Computed values

- ordered In$_{0.5}$Ga$_{0.25}$Al$_{0.25}$As in P3m1: PET-OMAD-S (machine-learned potential) average volume per atom 25.5 Å3/atom
- Pd<sub>4</sub>Ti in I4/m: DFT-PBEsol density of states N(E) averaged over approximately E<sub>F</sub> ± 0.2 eV 1.005 states/eV per atom, shear modulus (VRH average) 65.78 GPa, VRH-averaged elastic modulus E 177.9 GPa, C<sub>11</sub> 276.5 GPa, C<sub>12</sub> 146.0 GPa, C<sub>13</sub> 178.4 GPa
- WTiTaSi<sub>6</sub> in Fmm2: PET-MAD-S 1.6 (machine-learned potential) enthalpy of formation -0.36 eV per atom
- GaBP2 in P3m1: SOGGA11 average volume per atom 15.6 Å3/atom
- AlSc<sub>5</sub>YN<sub>7</sub> in R3m, under uniaxial strain of -2% in the [1-100] direction: hybrid DFT (HSE06) calculated bandgap 0.96 eV
- ZnRu<sub>3</sub> in P-6m2: MACE-MPA-0 (machine-learned potential) shear modulus (VRH average) 122.6 GPa, VRH-averaged elastic modulus E 315.9 GPa, C<sub>11</sub> 444.3 GPa, C<sub>12</sub> 152.3 GPa, C<sub>13</sub> 157.1 GPa, C<sub>33</sub> 414.7 GPa
- ZnIr<sub>2</sub>Zr in P4/mmm, +1.5% (110) biaxial strain: DFT (r2SCAN) average volume per atom 15.8 Å3/atom
- InGaSSe in R3m: optB88-vdW average volume per atom 23.7 Å3/atom
- MgSiPAs in I2<sub>1</sub>2<sub>1</sub>2<sub>1</sub>: DFT (r2SCAN) density 2.977 g/cm^3, average nearest-neighbor distance ⟨d<sub>NN</sub>⟩ 2.359 Å, a-axis length 5.779 Å, b lattice parameter 5.854 Å, cell length c 10.44 Å, average nearest-neighbor distance at the 4-coordinate Si site 2.306 Å
- Cu3WAs2 in P-4m2: DFT (r2SCAN) (remark: without LO-TO splitting) highest phonon wavenumber at q = 0 (without LO–TO splitting) 248 cm-1
- monoclinic NbAlO<sub>4</sub>, -1% (001) biaxial strain: DFT-PBEsol (remark: without LO-TO splitting) highest phonon wavenumber at q = 0 (without LO–TO splitting) 923 cm-1
- Zn<sub>2</sub>Ag<sub>2</sub>Sr<sub>3</sub>P<sub>4</sub> in P-3m1: hybrid DFT (HSE06) C<sub>44</sub> 36.29 GPa, isotropic Poisson ratio (VRH) 0.234, aggregate compressional wave velocity V<sub>P</sub> 4.854 km s⁻¹, polycrystalline shear wave velocity 2.862 km s⁻¹, Debye characteristic temperature from elastic data 334.8 K
- Ge<sub>2</sub>TiCl<sub>8</sub> in C2/m: DFT (LDA) (remark: without LO-TO splitting) highest phonon wavenumber at q = 0 (without LO–TO splitting) 344 cm-1
- InAgSTe in Cc: hybrid DFT (HSE06) average volume per atom 29.1 Å3/atom
- alpha-PbO2-type GeO<sub>2</sub>: DFT (r2SCAN) average volume per atom 9.1 Å3/atom; vs observed: GeO2 (P42/mnm): volume = 9.20 Å³/atom (diffraction)
- ZrY<sub>2</sub>MgN<sub>4</sub> in I-42m, at the lattice parameters of MgIn<sub>2</sub>ZrN<sub>4</sub>: PBE0 calculated minimum direct band gap 3.982 eV
- Cr<sub>2</sub>LaSi<sub>2</sub>C in P4/mmm, +1% uniaxial deformation along [001], cell otherwise fixed: DFT (r2SCAN) (remark: without LO-TO splitting) highest phonon wavenumber at q = 0 (without LO–TO splitting) 501 cm-1
- SiBr<sub>4</sub> in I-42m, P = 2 GPa: HSE06+D3 change in cell volume -20.61 %
- Sn<sub>2</sub>In<sub>7</sub> in P-31m: r²SCAN+SOC density of states N(E) averaged over approximately E<sub>F</sub> ± 0.4 eV 0.434 states/eV per atom
- Mo<sub>6</sub>Ta<sub>2</sub>TiZr in Amm2, -1.5% equibiaxial strain in (001), other strain components zero: r²SCAN+SOC density of states N(E) averaged over approximately E<sub>F</sub> ± 0.2 eV 0.794 states/eV per atom
- RhLaSi<sub>3</sub> in I4mm: hybrid DFT (HSE06) density of states N(E) averaged over approximately E<sub>F</sub> ± 0.2 eV 0.277 states/eV per atom
- HfCo<sub>2</sub>Si<sub>2</sub> in I4/mmm: PET-OMat-S (machine-learned potential) (remark: without LO-TO splitting) highest phonon wavenumber at q = 0 (without LO–TO splitting) 510 cm-1
- Al<sub>4</sub>Ti<sub>5</sub>La in P4/mmm: DFT-PBEsol calculated bandgap 0.00 eV
- Cd3Mg2S4Te in R3m: DFT (r2SCAN) density 4.063 g/cm^3, average nearest-neighbor distance ⟨d<sub>NN</sub>⟩ 2.521 Å, a-axis length 4.202 Å, cell length c 51.46 Å, average nearest-neighbor distance at the 4-coordinate Mg site 2.571 Å
- AlZnRh<sub>2</sub> in P4/mmm: HSE12s calculated bandgap 0.00 eV
- ThOHBr in R-3m: HSE06+D3(BJ) average volume per atom 17.2 Å3/atom
- D03 GaFe<sub>3</sub>, P = 6 GPa: DFT-PBEsol min. optical phonon freq. at Γ (imag. as negative) 226.5 cm-1
- Au<sub>2</sub>Ag<sub>2</sub>Sr in I4/mmm: WC density of states N(E) averaged over approximately E<sub>F</sub> ± 0.2 eV 0.388 states/eV per atom
- theta-MnN: PBEsol+DMFT max. long-lived d moment (PM state) 3.710 μ_B, highest instantaneous on-site magnetic moment of the d electrons 3.886 μ_B
- Zn<sub>4</sub>CdS<sub>3</sub>Te<sub>2</sub> in R3m: vdW-DF-C09 m<sub>h</sub>* (harmonic average over directions) 0.240 m_e
- SnAgF<sub>6</sub> in P-1, -1.5% (001) biaxial strain: DFT (r2SCAN) (remark: without LO-TO splitting) highest phonon wavenumber at q = 0 (without LO–TO splitting) 599 cm-1
- Sn<sub>3</sub>Si<sub>5</sub> in R3m, P = 2 GPa: DFT (r2SCAN) a-axis length 4.114 Å, cell length c 40.44 Å, density 4.173 g/cm^3, average nearest-neighbor distance ⟨d<sub>NN</sub>⟩ 2.482 Å, distance from tin to the closest atom in its first coordination shell 2.544 Å, maximum distance from Sn to its first-shell neighbors 2.588 Å